Calculated properties

crystal; symmetry; method; bulk modulus K [GPa]; measured
Li₃Pb; Fm-3m, no. 225; PBE+D3; 28; -
Sb; Pm-3m, no. 221; PET-MAD-S 1.6 (machine-learned potential); 53; Sb (R-3m): bulk modulus 39.7 GPa (298 K, high-pressure X-ray diffraction)
Na₂PbNP; P4/mmm, no. 123; PET-OMat-S (machine-learned potential); 39; -
Ti2FeSeS2; C2; PET-OMat-S (machine-learned potential); 95; -
Ni₄Sb₃S₅; R3, no. 146; MACE-MPA-0 (machine-learned potential); 92; -
InAlBi2; R-3m; MACE-MPA-0 (machine-learned potential); 42; -
Sn₅STe₄; I4/mmm, no. 139; PET-MAD-S 1.6 (machine-learned potential); 40; -
NaScBi₂Sb₂; Amm2, no. 38; PET-MAD-S 1.6 (machine-learned potential); 33; -
Mg₂CdZn₂Se₅; Imm2, no. 44; MACE-MPA-0 (machine-learned potential); 48; -
Ge3Sn3N8; P-6; SevenNet-0 (machine-learned potential); 119; -
PtCoNi₂B₂; Fmm2, no. 42; PET-OMat-S (machine-learned potential); 256; -
Fe7IrMnNi5; P4mm; MACE-MPA-0 (machine-learned potential); 180; -